DFT results

We ran SevenNet-0 (machine-learned potential) on Ba2MgZnGe2 (C2/m) and found that its S-wave velocity of the polycrystalline material is 1.634 km/s and its Θ_D (elastic) is 175.6 K. When cobalt on the palladium site (Co_Pd) (site 2 of 2) in Pd3NaGe2 (Imma) (1-in-18 replacement) is calculated with DFT-PBEsol, the D(E) averaged from about 0.4 eV below to about 0.4 eV above E_F is 0.297 states/eV per atom. We ran WC on TaCu2LiSe2S2 (P2) and found that its volume per atom is 23.7 A^3/atom. When the (001) surface of Mg2NF (I41/amd) (7.5 Å film) is calculated with MS-B86bl, the conduction band minimum below the vacuum level is 1.88 eV. We ran PBEsol+DMFT on vanadium on the manganese site in PdMnTe (R3m) (1-in-8 replacement) and found that its long-time d-shell moment in the paramagnet (maximum over sites) is 4.195 μB and its largest instantaneous d-electron local moment is 4.250 μB. We ran DFT-HSE06 on the (11-20) surface of RbGdO2 (R-3m) (7.0 Å film) and found that its computed band-gap energy is 3.02 eV. When a neutral vacant iodine site (Va_I) (next to 1 Bi, 8 I, 4 O and 4 Y) in BiYO2I2 (P4mm) (24-site supercell) is calculated with DFT-r2SCAN (remark: doubtful: the moment doesn't fit the electron count, so bands are partly filled on this k-mesh), the computed largest E_g near the Fermi energy is 1.840 eV and the computed energy gap between occupied and unoccupied states is 0.000 eV. When PbKP (P63mc) is calculated with DFT-PBEsol, the B_0 is 25 GPa. We ran DFT-HSE06 on a neutral Ni interstitial in Sc2NiAl8 (P4/mmm) (44-atom cell, from the pure elements) (remark: doubtful: it includes the strain energy of another functional's geometry) and found that its formation energy E_f is -0.45 eV. We ran DFT-r2SCAN on Ni substituting for Al (4-fold site) in theta-Al2O3 (C2/m) (1 in 16) and found that its net spin magnetisation per cell is 3 μB and its largest local magnetic moment (spin contribution) is 1.939 μB. We ran DFT-PBEsol on carbon on the nitrogen site (C_N) (next to 1 Al and 3 Ga) in ordered Ga2.5Al0.5N2P (P3) (1-in-12 replacement) and found that its computed largest E_g near the Fermi energy is 0.637 eV and its computed energy gap between occupied and unoccupied states is 0.000 eV. We ran r2SCAN+D3(BJ) on SeO2 (Pmc21) and found that its strong-absorption onset (α = 10 μm⁻¹) is 4.460 eV, its reflectance R at λ = 589 nm is 13.64 %, its RI at 589 nm is 2.171, its imaginary refractive index (589 nm) is 0.000, its RI at 193 nm is 2.263 and its imaginary refractive index (193 nm) is 1.368. Measurements on SeO2 (P42/mbc) find a refractive index of 1.76 (at 589 nm). We ran r2SCAN+SOC on lithium on the zinc site (Li_Zn) (site 5 of 7) in Zn11HfMg (P-1) (1-in-22 replacement) (remark: doubtful: it includes the strain energy of another functional's geometry) and found that its substitutional energy is -0.20 eV. When Nb4Sc3LuSi4 (I4mm) is calculated with DFT-HSE06 (remark: doubtful: it includes the strain energy of another functional's geometry), the formation energy per atom is -0.73 eV atom⁻¹. When the NiMn2Cr (1 1 0) surface (Fm-3m) (6.0 Å thin film) is calculated with DFT-PBEsol (remark: doubtful), the mean NN distance is 2.402 Å, the vertical distance between the film's topmost and bottommost nuclei is 4.230 Å and the minimum interatomic distance is 2.344 Å. When ordered VZn1.5Hg0.5Ga (Fmmm) is calculated with r2SCAN+SOC, the formation energy per atom is -0.04 eV atom⁻¹. We ran rVV10 on a sheet of PtZrHfSe6 (Cm) (1 layer thick) and found that its cleaving energy is 0.41 J/m^2. We ran PET-OMAD-S (machine-learned potential) on selenium on the tellurium site (Se_Te) in V3Te (Pm-3n) (1-in-8 replacement) and found that its substitutional energy is -0.32 eV. When a neutral manganese-on-tellurium antisite defect (Mn_Te) in MnCuTe2 (P-4m2) (32-site supercell) is calculated with DFT-r2SCAN, the D(E) averaged from about 0.4 eV below to about 0.4 eV above E_F is 0.403 states/eV per atom, the spin polarization ratio near the Fermi energy is 74.77 %, the net spin magnetisation per cell is 39 μB and the largest local magnetic moment (spin contribution) is 4.481 μB. We ran DFT-r2SCAN on Eu substituting for Sr in SrLa4 (I4/mmm) (1 in 5) (remark: doubtful: the cells may be in different spin or electronic states, so their differences needn't come from the stated change) and found that its substitutional energy is -0.91 eV. We ran r2SCAN+D3(BJ) on AuClF (C2/c) and found that its D(E) averaged from about 0.4 eV below to about 0.4 eV above E_F is 0.381 states/eV per atom and its E_mix (ref. AuF2 and AuCl2, both Cmce) is -3.408 meV/atom. We ran HISS on the (11-20) surface of Zr3N4 (R-3m) (5.1 Å film) and found that its computed band-gap energy is 1.93 eV. Experimentally, bulk Zr3N4 (phase not stated) has a band gap of 2.2 eV (approximate value). We ran DFT-PBEsol on Ba4SbS2 (Cmcm) and found that its formation energy per atom is -1.57 eV atom⁻¹. We ran r2SCAN+rVV10 on the NiIr4W5 (1 1 0) surface (P4/mmm) (7.7 Å thin film) and found that its workfunction is 4.89 eV. We ran GAM on half-Heusler RhHfAs and found that its stiffness matrix element C44 is 71.12 GPa, its Poisson's ratio from the Hill-averaged bulk and shear moduli is 0.329, its polycrystalline longitudinal elastic wave velocity v_l is 4.400 km/s, its S-wave velocity of the polycrystalline material is 2.221 km/s and its Θ_D (elastic) is 279.5 K. We ran DFT-PBEsol on the Pd6Y2B (10-11) surface (R-3m) (9.7 Å thin film) and found that its computed band-gap energy is 0.00 eV. We ran DFT-HSE06 on ilmenite NbLiO3 and found that its computed largest E_g near the Fermi energy is 5.488 eV and its computed energy gap between occupied and unoccupied states is 5.488 eV. In the lab, NbLiO3 (R3c) shows a band gap of 3.97 eV (optical absorption edge). When the (110) surface of NaPbIrH6 (F-43m) (5.2 Å film) is calculated with HISS (remark: doubtful: it includes the strain energy of another functional's geometry), the surface energy per unit area is 0.21 J/m^2. We ran DFT-r2SCAN on Ga3Ag3Ca (P21/m) and found that its minimum interatomic distance is 2.600 Å. We ran CHGNet 0.3.0 (machine-learned potential) on the Mn2SrF6 (0 1 0) surface (C2/m) (6.1 Å thin film) (remark: not the ground state) and found that its surface energy per unit area is 0.32 J/m^2. We ran DFT-HSE06 on a neutral vacant arsenic site (Va_As) (site 3 of 5) in Ga4BAs5 (R3m) (70-site supercell) (remark: doubtful: the k-mesh, or the interpolation on it, may be too coarse) and found that its computed energy gap between occupied and unoccupied states is 0.062 eV. When the neutral sulfur self-interstitial (S_i) in 2H-CrS2 (24-site supercell, μ_Cr at the Cr-rich limit) is calculated with DFT-HSE06 (remark: doubtful: it includes the strain energy of another functional's geometry), the formation energy E_f is 2.59 eV.